DFT results

Formula, Space group, Case, Method, Remark, Computed min. direct gap [eV], observed
Sr2ZrSnO6, "P4/m, no. 83", (110) in-plane biaxial strain of +1%, DFT-PBEsol, -, 3.725, -
ordered MoS1.5Se0.5, "P3m1, no. 156", (0001) in-plane biaxial strain of -1.5%, PBE0@PBE, -, 2.854, -
PbTiO3, "P6_3/mmc, no. 194", -, DFT-HSE06, -, 3.336, -
Ca3SO6, "P2_1/m, no. 11", -, DFT-PBEsol, -, 3.569, -
ordered Mg0.75Zn0.25O, "Cmmm, no. 65", uniaxial strain ∥ [010]: -1.6%, GW (G0W0 from PBE), -, 5.365, -
rock-salt PbTe, Fm-3m, -, PBE0, -, 1.716, "smallest direct gap = 0.32 eV (rocksalt, 300 K)"
AlBN2, P-4m2, -, GW (G0W0 from PBE), -, 4.458, -
WSTe, "P-6m2, no. 187", (0001) in-plane biaxial strain of -1.2%, DFT (LDA), doubtful: the gap is so narrow that the bands may be crossed or inverted, 0.353, -
wurtzite GaP, -, sheared by +2.4% between the [11-20] and [0001] axes, HSE06@PBE, -, 2.004, "GaP (P63mc): band gap = 2.19 eV (nanostructure, film, 10 K, photoluminescence excitation)"
ZrO2, P42/nmc, at 5 GPa, DFT-r2SCAN, -, 4.709, "ZrO2 (tetragonal, P42/nmc): smallest direct gap = 5.87 eV (film, nanostructure, 5 nm layers in Al2O3 nanolaminate, Al2O3 absorption subtracted, optical transmission and reflection)"
ordered Mg0.25Zn0.75Se, "Pmm2, no. 25", -, PBEsol+D3, -, 1.317, -
InAl2P3, P3m1, -, DFT-PBE, -, 1.752, -
LiLaV2O7, "I-4m2, no. 119", uniaxial strain ∥ [110]: +3%, DFT (LDA), -, 0.390, -
TiSO5, "Pnma, no. 62", -, DFT-PBE, -, 2.175, -
ordered Cd0.5Zn0.5Te, "P3m1, no. 156", (0001) in-plane biaxial strain of +0.8%, HSE06@PBE, -, 1.653, -
anticotunnite Na2S, -, -, HSE03, -, 3.038, -
SnPbSeTe, R3m, "-3.6% uniaxial strain along [0001], other dimensions held", DFT-HSE06, -, 0.350, -
HfSnS4, "P-3m1, no. 164", -, DFT-HSE06, -, 2.461, -
ScSbSeTe2, P21/m, -1.5% biaxial strain in the (001) plane, DFT-PBEsol, -, 0.834, -
K2Sn2Se5, "C2/c, no. 15", at 3 GPa, HSE06@PBE, -, 1.681, -
HfSnO4, "Cmmm, no. 65", "+1.6% (010) biaxial strain, out-of-plane dimension fixed", HSE06@PBE, -, 3.826, -
Mg2GeSiO6, "Cc, no. 9", sheared by +1.5% between the [100] and [010] axes, HSEsol, -, 5.513, -
Cu2ScAlO4, "P-3m1, no. 164", -, DFT-PBEsol, -, 2.193, -
ordered Ga0.75Al0.25P, "Amm2, no. 38", "+2% (001) biaxial strain, out-of-plane dimension fixed", PBEsol+D3, -, 1.379, -